Simulation summary

Q: What does r²SCAN give for ilmenite magnesium titanium trioxide?
A: The separation between the self-trapped electron level and the bottom of the conduction band is 1.65 eV, the energy gain on self-trapping of an excess electron is 0.68 eV and the self-trapping energy EST of an electron polaron on a metal or metalloid atom is 0.68 eV.

Q: What does GGA-PBEsol give for Ba3CuGa2 (010) (C2/c)?
A: The specific surface energy is 0.40 J/m2.

Task: estimate the the RPA on the rivals' mixture (on r²SCAN's orbitals) result for Hf2V2C3 (C2/m).
Answer: E_RPA(compound) − E_RPA(competing phases) 32 meV atom⁻¹

Task: estimate the r²SCAN result for neutral V_N in Li3SrMnN3 (R-3).
Answer: change in total cell magnetization due to one vacancy 1 μ_B

Q: What does r²SCAN give for Ti2Ge3Si (Pmma)?
A: The shear modulus is 87 GPa and the Young's modulus is 211 GPa.

Task: estimate the r²SCAN result for the (210) surface of ZnZrN2 (Pna21) (remark: perhaps lowered by a distortion).
Answer: specific surface energy 1.61 J/m2

Task: estimate the r²SCAN result for ScCu3 (Pm-3m).
Answer: ΔHf -0.02 eV/atom

Q: What does r²SCAN+rVV10 give for Na6LiBa2 (001) (C2/m)?
A: The specific surface energy is 0.28 J/m2.

Q: What does r²SCAN give for Cu2ZnSiSe2S2 (210) (C2)?
A: The specific surface energy is 0.52 J/m2.

Task: estimate the HISS result for HfSnO4 (P2/c).
Answer: band gap calculated with HISS 6.28 eV and calculated smallest vertical gap relative to the band gap Eg, both from HISS 0.03 eV

Task: estimate the the study of adsorption in HSE06 (starting from r²SCAN's structures) result for MgPt3O6 (021) (Cmmm).
Answer: HSE06 adsorption energy of H2O -1.16 eV

Task: estimate the r²SCAN result for Zr4ZnSi (101) (P4/mcc).
Answer: specific surface energy 1.85 J/m2

Q: What does an optimally tuned hybrid with spin-orbit coupling give for SrMg2N2 (P-3m1)?
A: The calculated bandgap is 3.18 eV.

Experiment gives VO (Fm-3m) a volume of 8.74 Å³/atom (diffraction).
Task: estimate the r²SCAN result for vanadium(II) oxide (Pmmn).
Answer: volume per atom 9.7 A^3/atom

Task: estimate the HSE result for Ga2SiS (I-42d).
Answer: calculated Eg (direct) 2.30 eV and calculated energy gap including spin-orbit interaction 2.09 eV

Task: estimate the HSEsol result for KAg2SbS4 (I-42m).
Answer: total magnetic moment per atom 0.00 μB/atom